Simulation summary

| compound | symmetry | functional | remark | result | measured |
|---|---|---|---|---|---|
| Cs2RbKV2O7 | C2/m, no. 12 | HSE | - | computed lowest direct bandgap 5.24 eV; computed band gap with SOC 5.07 eV | - |
| KAgSO4 | P31c, no. 159 | r²SCAN | - | computed lowest direct bandgap 3.58 eV | - |
| hydronium bisulfate ((H3O)HSO4) | P2_1/c, no. 14 | HSE | - | computed lowest direct bandgap 7.88 eV; computed band gap with SOC 7.88 eV | - |
| SrBi2Ta2O9 | Cmc21 | HSE | - | computed lowest direct bandgap 3.63 eV; computed band gap with SOC 3.30 eV; computed smallest direct gap including spin–orbit coupling (SOC) 3.34 eV | band gap = 3.94 eV (photoconductivity) |
| SrMo2O4(PO4)2 | P21/c | r²SCAN | - | computed lowest direct bandgap 3.04 eV | - |
| Na3PrCl6 | R3 | HSE | 4f levels left out | computed lowest direct bandgap 6.48 eV | - |
| rubidium mercury bromide (RbHg3Br7) | C2/m, no. 12 | HSE | - | computed lowest direct bandgap 2.88 eV; computed band gap with SOC 2.70 eV; computed smallest direct gap including spin–orbit coupling (SOC) 2.85 eV | - |
| SrPbHgO2Cl2 | Cm, no. 8 | HSE | - | computed lowest direct bandgap 4.09 eV; computed band gap with SOC 3.75 eV; computed smallest direct gap including spin–orbit coupling (SOC) 3.86 eV | - |
| sodium strontium copper fluoride (NaSrCuF6) | P312, no. 149 | HSE | - | computed lowest direct bandgap 4.34 eV | - |
| cesium rubidium cerium fluoride (CsRbCeF6) | P-31c, no. 163 | HSE | - | computed lowest direct bandgap 5.49 eV; computed band gap with SOC 5.27 eV; computed smallest direct gap including spin–orbit coupling (SOC) 5.27 eV | - |
| HgInPSe | R3m | GW (G0W0 from HSE06) | - | computed lowest direct bandgap 0.84 eV; Z_VBM 0.76; quasiparticle renormalization factor Z at the CBM 0.79; computed band gap with SOC 0.76 eV; computed smallest direct gap including spin–orbit coupling (SOC) 0.76 eV | - |
| C3H6N8O | P21/c | HSE | - | computed lowest direct bandgap 4.35 eV; computed band gap with SOC 4.35 eV | - |
| sodium silver gallium fluoride (NaAgGaF6) | P4_2nm, no. 102 | HSE | - | computed lowest direct bandgap 2.48 eV | - |
| Y14Ge4O29F5 | P1, no. 1 | r²SCAN | - | computed lowest direct bandgap 0.88 eV | - |
| ordered Cs0.5Rb0.5AlF4 | R-3, no. 148 | r²SCAN | - | computed lowest direct bandgap 7.77 eV | - |
| Ta3SeBr7 | P3m1 | HSE | - | computed lowest direct bandgap 1.52 eV; computed band gap with SOC 1.53 eV; computed smallest direct gap including spin–orbit coupling (SOC) 1.53 eV | - |
| strontium copper fluoride (Sr2Cu5F14) | C2/c, no. 15 | HSE | - | computed lowest direct bandgap 4.51 eV | - |
| cesium silver scandium fluoride (Cs2AgScF6) | Fm-3m, no. 225 | r²SCAN | - | computed lowest direct bandgap 4.48 eV | - |
| Nb2Te3O11 | P2_12_12, no. 18 | HSE | - | computed lowest direct bandgap 3.88 eV; computed band gap with SOC 3.86 eV; computed smallest direct gap including spin–orbit coupling (SOC) 3.87 eV | - |
| Kurrol's salt potassium metaphosphate | - | HSE | - | computed lowest direct bandgap 7.01 eV; computed band gap with SOC 7.01 eV | - |
| AlSnO(BO3) | Pnma, no. 62 | HSE | - | computed lowest direct bandgap 3.66 eV; computed band gap with SOC 3.64 eV; computed smallest direct gap including spin–orbit coupling (SOC) 3.64 eV | band gap = 3.73 eV (powder, UV/Vis diffuse reflectance) |
| lithium strontium plutonium bromide (Li2SrPuBr8) | P-1, no. 2 | HSE | - | computed lowest direct bandgap 1.95 eV | - |
| TlBe2(BO3)F2 | R32, no. 155 | HSE | - | computed lowest direct bandgap 6.48 eV; computed band gap with SOC 5.41 eV; computed smallest direct gap including spin–orbit coupling (SOC) 6.18 eV | - |
| francium lithium europium bromide (Fr2LiEuBr6) | Fm-3m, no. 225 | HSE | - | computed lowest direct bandgap 1.43 eV | - |